Calculated properties

zinc tin nitride [No. 115] / DFT (r2SCAN) / formation energy: -0.1 eV per atom
LiHg2InTe4 [I-42m] / r2SCAN+rVV10 / bulk modulus: 34 GPa
Sc₆Ge₅Se₁₈ [No. 164] / r2SCAN+rVV10 / formation energy: -1.1 eV per atom
magnesium cadmium sulfide (Mg₅CdS₆) [No. 12] / DFT (r2SCAN) / formation energy: -1.5 eV per atom
MgRuRhIrGeSi [Pnma] / DFT (r2SCAN) / energy above competing phases: 71 meV/atom / states at Fermi level: 0.30 per eV per atom
Ge₇As₅ [No. 12] / DFT (r2SCAN) / volume: 31 Å³ per atom
Cu2CdSnTe3S [Cm] / hybrid DFT (HSE06) / calculated least direct gap: 0.73 eV
magnesium tin selenide (Mg₂SnSe₄) [No. 10] / DFT (r2SCAN) / net magnetic moment: 0.0 μB per atom
VCoB3 [Cmcm] / DFT-PBEsol / bulk modulus: 311 GPa
TaPd₂ intermetallic [No. 139], (001) surface plane / DFT (r2SCAN) / surface energy: 2.2 J/m²
barium iridate [No. 185] / DFT (r2SCAN) / largest atomic moment: 0.20 μB / magnetisation: 0.02 T / size of the spin polarisation at Fermi level: 18 % [lab value: BaIrO3 (9-layer polytype, C2/m): saturation moment per atom = 0.006 μB (5 K, magnetisation)]
CoNi2OsRhIr2Pt3 [P4mm] / DFT-PBEsol / formation energy: 0.0 eV per atom
K₆Li₄Ba₅Mg₅H₃₀ [No. 166] / DD-RSH-CAM with spin-orbit coupling / calculated band gap: 3.3 eV
CoPd₂ intermetallic [No. 194] / DFT (r2SCAN) / formation energy: 0.0 eV per atom
Al₇P₅Se₃ [No. 156] / r2SCAN+rVV10 / bulk modulus: 69 GPa
aragonite (calcium carbonate), (001) surface plane / DFT (r2SCAN) / surface energy: 0.7 J/m² [lab value: CaCO3 (R-3c): surface energy = 0.23 J/m² (single crystal, 298 K)]
lanthanum iron aluminum oxide (La₂FeAlO₆) [No. 148], (011̄8) surface plane / r2SCAN+U / surface energy: 1.4 J/m²
zirconium gallium nitride (Zr₃Ga₂N₂) [No. 164] / DFT (r2SCAN) / formation energy: -1.2 eV per atom
InGa₃Ge₂S₂ [No. 7] / DFT (r2SCAN) / calculated least direct gap: 1.00 eV
YNi₂Cu₃ intermetallic [No. 44] / DFT-PBEsol / density: 8.22 g/cm³ / energy above competing phases: 21 meV/atom / states at Fermi level: 0.33 per eV per atom
LiBrF₄ [No. 82] / DFT (r2SCAN) / net magnetic moment: 0.0 μB per atom
zirconium zinc germanide (Zr₅ZnGe₃) [No. 193] / DFT (r2SCAN) / bulk modulus: 129 GPa
KYHfTiO₆ [No. 14] / hybrid DFT (HSE06) / calculated band gap: 3.2 eV
Sc3Se3S [I4132] / DFT (r2SCAN) / density: 4.35 g/cm³ / energy above competing phases: 28 meV/atom / cohesive energy: 5.23 eV/atom / states at Fermi level: 0.42 per eV per atom
Zr₃NbAl₂ intermetallic [No. 164] / DFT (r2SCAN) / formation energy: -0.4 eV per atom
yttrium protactinium arsenide (YPaAs₂) [No. 194] / DFT (r2SCAN) / density: 8.00 g/cm³ / energy above competing phases: 73 meV/atom / cohesive energy: 5.50 eV/atom / states at Fermi level: 0.85 per eV per atom
W₉PoO₃₀ [No. 1] / r2SCAN+U / shear modulus: 57 GPa / Young's modulus: 125 GPa
Hg₃(BF₄)₂F₄ [No. 173] / HSE06+D3 / calculated band gap: 3.7 eV
yttrium indium nitride (Y₇InN₇) [No. 129] / DFT (r2SCAN) / formation energy: -1.8 eV per atom
Cs16Rb8La8H4OF42 [P1], (-111) surface / DFT (r2SCAN) (remark: perhaps lowered by a distortion) / surface energy: 0.3 J/m²
MgGa₂SiN₄ [No. 121] / r2SCAN+rVV10 / density: 4.72 g/cm³ / energy above competing phases: 28 meV/atom / cohesive energy: 5.01 eV/atom
Zr24N31 [R3], dilute O solute / DFT (r2SCAN) / heat of solution of O on N's site: -2.97 eV / heat of solution of O on N's site at saturation: 1.15 eV / change of volume by one atom of O on N's site: 0.3 Å³